compound & symmetry & case & method & remark & result & measured \\
\hline
Ca4Ag2ZnGa & R-3m & - & PBEsol & - & formation enthalpy -0.30 eV per atom & - \\
Ag4Cu & R-3m & (0001) surface, 11.4 Å film & LDA & doubtful: it includes the strain energy of another functional's geometry & E_surf 1.27 J/m² & - \\
CoIn5Yb & P4/mmm, tetragonal & Sn atom occupying an In lattice site (12-fold site), 1 out of 20 & r2SCAN & - & lattice parameter a 4.533 Å; lattice parameter c 7.472 Å; ⟨d_NN⟩ (dopant site, 12-fold coordination) 3.226 Å; relative variation of the volume per atom 0.166 % & - \\
ordered CdHf0.5Ti0.5O3 & R3, rhombohedral & - & HSE06+BSE & - & optical reflectance for 589 nm light 15.53 %; refractive index at 589 nm 2.301 & - \\
NiO2Rb3 & P41212, tetragonal & neutral Rb monovacancy (4-fold site), 24 atoms per supercell & r2SCAN & - & net spin magnetic moment per cell 5 Bohr magnetons; max. atomic spin moment m_s 1.046 Bohr magnetons & - \\
geikielite (magnesium titanium trioxide) & R-3, rhombohedral & Co atom occupying a Ti lattice site, 1 out of 8 & r²SCAN+rVV10 & - & substitution energy 8.05 eV & - \\
Ge4Pt3RuSr2 & P-4m2, tetragonal & neutral Pt self-interstitial, 30 atoms per supercell & HSE06 & - & electronic DOS in a window of about ±0.4 eV centered on the Fermi energy 0.291 states/eV per atom & - \\
Cd5MgTe6 & P-4m2, tetragonal & - & r2SCAN & - & calculated widest band gap in the vicinity of the Fermi level 1.408 eV; calculated highest occupied to lowest unoccupied eigenvalue gap 1.408 eV & - \\
Al2Co3Ta & P4/mmm, tetragonal & - & PBEsol & - & atomic volume 12.0 Å3/atom & - \\
PSeYZr & R3m, rhombohedral & - & r2SCAN & - & lattice parameter a 3.831 Å; lattice parameter c 20.29 Å & - \\
zincblende boron nitride & - & Co atom occupying a B lattice site, with 3.7% cobalt & HSE06 & - & calculated highest occupied to lowest unoccupied eigenvalue gap 0.000 eV; net spin magnetic moment per cell 2 Bohr magnetons; max. atomic spin moment m_s 1.850 Bohr magnetons & - \\
AgCuScY & P4mm, tetragonal & neutral Sc monovacancy, 32 atoms per supercell & r2SCAN & - & average outward displacement of the defect's nearest neighbors 0.089 Å; maximum host-atom displacement Δr_max 2.521 Å & - \\
MoO12Y6 & R-3, rhombohedral & Hf atom occupying an Y lattice site, 1 out of 12 & LDA & doubtful: it includes the strain energy of another functional's geometry & substitution energy -0.05 eV & - \\
BiInPd2Sn & C2/m, monoclinic & - & PBEsol & - & atomic volume 22.1 Å3/atom & - \\
(10-10) MgPb3S2Se2 surface & R-3m, rhombohedral & film 4.7 angstroms in thickness & AM05 & - & ionization energy 4.68 eV & - \\
(100) BCrW surface & Immm, orthorhombic & film 7.6 angstroms in thickness & PBEsol & - & calculated energy band gap 0.00 eV & - \\
KNaMnH6 & F-43m & - & LDA & - & magnetization M 0.33 μB per atom & - \\
Ca2GaMg3 & R-3m, rhombohedral & neutral Mg monovacancy, 24 atoms per supercell & TM & - & electronic DOS in a window of about ±0.4 eV centered on the Fermi energy 0.638 states/eV per atom & - \\
Y3C & R-3m & (11-20) surface, 7.1 Å film & PBEsol & - & work function Φ 2.87 eV & - \\
(110) F8NiY2 surface & C2/m, monoclinic & film 16.5 angstroms in thickness & r2SCAN & - & CBM depth below vacuum 2.32 eV & - \\
AlGa2N3 & C2221, orthorhombic & neutral Ga on the Al site, 48 atoms per supercell & r2SCAN & - & calculated widest band gap in the vicinity of the Fermi level 2.914 eV; calculated highest occupied to lowest unoccupied eigenvalue gap 2.914 eV & AlGa2N3 (alloy, P63mc): band gap = 4.09 eV (film, photoluminescence peak) \\
TiMo3 & Fm-3m & Sc substituting for Ti, 1 in 8 & PET-MAD-S 1.6 (machine-learned potential) & - & substitution energy 0.89 eV & - \\
Ga6PdRu5 & Immm, orthorhombic & - & r2SCAN & - & electronic DOS in a window of about ±0.4 eV centered on the Fermi energy 0.604 states/eV per atom & - \\
Co2Ga5La & Immm, orthorhombic & - & r²SCAN+rVV10 & - & atomic volume 16.6 Å3/atom & - \\
Sc8As3PSe4 & R-3m & S substituting for Se (site 1 of 2), 1 in 8 & HSE06 & - & substitution energy -0.23 eV & - \\
LaNiS3Sc & P21/m, monoclinic & - & TM & doubtful: it includes the strain energy of another functional's geometry & formation enthalpy -1.80 eV per atom & - \\
Ni4Ti3 & R-3, rhombohedral & Na atom occupying a Ni lattice site (14-fold site), 1 out of 16 & TM & doubtful: it includes the strain energy of another functional's geometry & substitution energy 2.81 eV & - \\
(110) CaNRh surface & P4/mmm, tetragonal & film 12.6 angstroms in thickness & PBEsol & - & work function Φ 3.49 eV & - \\
hcp Cd & P63/mmc & neutral C interstitial, 36-atom cell & PBEsol & doubtful: it relaxed to a cell whose proportions differ from the given one's by over 8% & electronic DOS in a window of about ±0.4 eV centered on the Fermi energy 0.359 states/eV per atom & - \\
AlInZnZr & Pmmm, orthorhombic & neutral In on the Al site, 32 atoms per supercell & PBEsol & - & electronic DOS in a window of about ±0.4 eV centered on the Fermi energy 0.275 states/eV per atom & - \\
3R-CuLaO2 & - & Nb atom occupying a La lattice site, 1 out of 8 & r2SCAN & doubtful: the moment doesn't fit the electron count, so bands are partly filled on this k-mesh & net spin magnetic moment per cell 0.937 Bohr magnetons; max. atomic spin moment m_s 0.645 Bohr magnetons & - \\
Cd2HgS2Se & I-4m2, tetragonal & - & r²SCAN0 & - & calculated widest band gap in the vicinity of the Fermi level 2.280 eV; calculated highest occupied to lowest unoccupied eigenvalue gap 2.280 eV & - \\